Simulation summary

- MoSeTe (Pm): PBE+D3(BJ) formation energy -0.42 eV per atom
- orthorhombic tridymite (SiO2) (C2221), (110) surface, 13.2 Å film: GGA-PBE mean distance to the nearest neighbour 1.603 Å, distance between the film's outermost nuclei 11.99 Å, shortest distance between two atoms 1.544 Å
- Cu$_5$AuSn$_2$ (Amm2): r²SCAN density of states within about 0.4 eV of the Fermi level 0.259 states/eV per atom
- ordered Ta$_{0.5}$Nb$_{0.5}$N (Pmc2$_1$): LAK density of states within about 0.4 eV of the Fermi level 0.305 states/eV per atom
- CuSnO$_2$ (P4mm), 2D slab, number of layers: 2: rev-vdW-DF2 (remark: doubtful) cleavage energy 0.28 J/m²
- In$_2$Ga$_2$AlAs$_5$ (Cm), $\mathrm{Zn_{In}}$ center (site 1 of 2), 1 in every 6 substituted: PET-MAD-S 1.6 (machine-learned potential) substitution energy 0.32 eV
- TaSnS2Se2 (Pm), sheet, 2 layers: r2SCAN+rVV10 (remark: doubtful) work function 5.37 eV
- PbCdTe2 (R-3m), (11-20) surface, 6.5 Å film: r2SCAN+SOC (remark: doubtful: it includes the strain energy of another functional's geometry) surface energy 0.35 J/m²
- 4H-ZnS (P63mc), neutral S vacancy (site 1 of 2), 32-atom cell, Zn-rich: r2SCAN+D3(BJ)-ATM formation energy 2.20 eV
- GaTe, Sb substituting for Te in a sheet, 1 in 18: PBE+D3(BJ) (remark: doubtful: the moment doesn't fit the electron count, so bands are partly filled on this k-mesh) net spin moment of the cell 0.500 μB, largest spin moment on one atom 0.068 μB
- WMoS4 (C2/m), sheet, 1 layer: optB86b-vdW electron affinity 4.17 eV
- GaSe (P-6m2), sheet, 2 layers: PBE+D3 ionization potential 5.49 eV [experimental value: GaSe (P-6m2): ionisation energy 5.4 eV (ultraviolet photoemission in ultrahigh vacuum)]
- Ti$_2$ZrVGe$_2$Si$_6$ (C222): GGA-PBE theoretical band gap 0.00 eV
- ilmenite-type ZnGeO3 (R-3), B substituting for Ge, 12.5% B: GGA-PBEsol net spin moment of the cell 1 μB, largest spin moment on one atom 0.223 μB
- NbW$_3$S$_8$ (Pmm2), $\mathrm{V_{W}}$ (q = 0) center (site 2 of 3), 24-atom supercell, elemental reference states: PBE+D3(BJ) formation energy 6.42 eV
- NaAlSi$_2$O$_6$ jadeite, $\mathrm{V_{Al}}$ (q = 0) center, 40 atoms/cell: RPBE theoretical widest gap near the Fermi level 5.301 eV, theoretical gap between filled and empty levels 0.000 eV
- MgAg$_3$ (I4/mmm): GGA-PBEsol volume 16.9 Å³ per atom [experimental value: MgAg3 (Pm-3m): volume 17.34 Å³/atom (diffraction)]
- GeSb$_2$Te$_4$ (R3m): r2SCAN+rVV10 volume 31.1 Å³ per atom
- KMo$_3$Se$_3$ (P6$_3$/m), $\mathrm{V_{K}}$ (q = 0) center, 28-atom supercell, elemental reference states: r²SCAN (remark: doubtful) formation energy 1.93 eV
- La$_2$Ni$_2$In (100) (P4/mbm), 15.0 Å thick: GGA-PBEsol surface energy 1.21 J/m²
- Sc2InGa2N5 (Imm2): SevenNet-0 (machine-learned potential) formation energy -0.73 eV per atom
- CoNi$_2$Cu (Pmm2): EAM (force field) shear modulus (Hill average) 75.53 GPa, Young's modulus (Hill average) 197.0 GPa, Poisson's ratio (Hill average) 0.304, longitudinal speed of sound in a polycrystal 5.488 km/s, transverse speed of sound in a polycrystal 2.911 km/s, elastic Debye temperature 433.3 K
- HfTe$_2$, 2D slab: HSE06 theoretical gap between filled and empty levels 0.000 eV
- ordered Hf$_{0.5}$Ti$_{0.5}$Te$_2$ (P-3m1), $\mathrm{Bi_{Hf}}$ center, 1 in every 4 substituted: GGA-PBE (remark: doubtful: it includes the strain energy of another functional's geometry) substitution energy 3.25 eV
- scheelite-type YVO4 (I41/a), (001) surface, 8.3 Å film: PET-OMat-S (machine-learned potential) surface energy 0.62 J/m²
- Nb$_2$WMoS$_8$ (P3m1), $\mathrm{Ta_{Nb}}$ center (site 1 of 2), 16.7% Ta doping: GFN1-xTB (tight binding) density of states within about 0.4 eV of the Fermi level 0.468 states/eV per atom
- BiNbO$_4$ (010) (P2/c), 5.7 Å thick: HSE06@PBE ionization potential 8.11 eV
- ordered Si$_{0.5}$Ge$_{0.5}$ (I-4m2), $\mathrm{Cu_{i}}$ (q = 0) center, 30 atoms/cell: GGA-PBE largest shift of a host atom 0.081 Å
- ZnGeAs$_2$, thin (110)-oriented layer, thickness ≈ 8 Å: LDA ionization potential 5.09 eV
- rhombohedral WS$_2$: PBE+D3(BJ) mean electron effective mass 0.53 electron masses
- Bi$_3$TeSe$_2$ (P3m1), $\mathrm{V_{Bi}}$ (q = 0) center (site 6 of 6), 36 atoms/cell: rev-vdW-DF2 (remark: doubtful: the moment doesn't fit the electron count, so bands are partly filled on this k-mesh) net spin moment of the cell 0.801 μB, largest spin moment on one atom 0.066 μB
- TiW$_2$ (11-20) (P-3m1), 11.1 Å thick: GGA-PBEsol density of states within about 0.2 eV of the Fermi level 1.048 states/eV per atom